Within r2SCAN, CuAl(11$\bar{2}$0) surface in R$\bar{3}$m (8.2 Å slab) (remark: doubtful) is found to have a DOS near E$_F$ (about ±0.2 eV) of 0.459 states/eV per atom.
Within PET-OMat-S (machine-learned potential), Sr$_3$CrN$_3$(0001) surface in P6$_3$/m (5.2 Å slab) is found to have an E$_{surf}$ of 0.45 J/m².
The (010) surface of Ga3P2Sb in Imm2 (18.2 Å film) was studied in PBE, where its E$_{surf}$ equals 0.73 J/m².
A germanium atom occupying an arsenic lattice site in zinc blende indium arsenide (1 of 16 replaced) was studied in PBEsol, where its unit-cell parameter a equals 6.079 angstrom, its average distance from the dopant site to its 4 nearest neighbors equals 2.593 angstrom and its relative change in mean atomic volume equals 0.032 %.
CuPt-ordered Ga$_2$PAs(11$\bar{2}$0) surface (4.0 Å slab) was studied in LDA, where its electron affinity equals 4.39 eV.
VSnS$_4$ in P2/m was studied in PBE+D3(BJ), where its magnetic moment per atom equals 0.12 Bohr magnetons per atom.
NiAs-type chromium antimonide in P6$_3$/mmc was studied in PET-OMat-S (machine-learned potential), where its volume equals 20.5 Å3/atom. Experimentally, it has a volume of 19.88 Å³/atom (diffraction).
Within PBE, the (110) surface of KNaSe in F-43m (12.9 Å film) is found to have an electron affinity of 2.10 eV.
VRuO$_4$(010) surface in P2$_1$/c (7.1 Å slab) was studied in LDA, where its calculated energy gap equals 0.00 eV.
Within PBEsol, the (0001) surface of Cu2HfP2 in P-3m1 (6.1 Å film) is found to have a DOS near E$_F$ (about ±0.2 eV) of 0.195 states/eV per atom.
Within HSE06@PBE, Al$_3$SbAs$_2$(11$\bar{2}$0) surface in P3m1 (6.3 Å slab) is found to have a calculated energy gap of 0.75 eV.
A neutral barium-site vacancy in barium disulfide in C2/c (24-site supercell) was studied in HSE03, where its calculated widest band gap in the vicinity of the Fermi level equals 1.928 eV, its calculated energy separation between the highest filled and lowest empty states equals 0.000 eV, its total spin moment m$_s$ of the cell equals 2 Bohr magnetons and its largest single-site spin moment (m$_{max}$) equals 0.122 Bohr magnetons. In the lab, BaS2 (C2/c) shows a band gap of 2.72 eV (nanostructure, diffuse reflectance).
Within MS2, Zn3Cd2HgS6 in Pm is found to have an energy of mixing ΔE$_{mix}$ (reference states: Cd$_5$HgS$_6$ and Zn$_5$HgS$_6$, both in space group Pm) of 7.776 meV per atom.
Within r²SCAN+D3(BJ)-ATM, a neutral As vacancy in InGaPAs in Pmm2 (32-atom cell) is found to have a total spin moment m$_s$ of the cell of 0.994 Bohr magnetons and a largest single-site spin moment (m$_{max}$) of 0.069 Bohr magnetons.
TiIrO$_4$(010) surface in Cmmm (12.9 Å slab) was studied in RPBE, where its DOS near E$_F$ (about ±0.2 eV) equals 0.459 states/eV per atom.
A (11$\bar{2}$0)-oriented film of AuAg (~7 Å thick, outermost Ag replaced by Cu) was studied in PBE (remark: doubtful), where its DOS near E$_F$ (about ±0.2 eV) equals 0.379 states/eV per atom.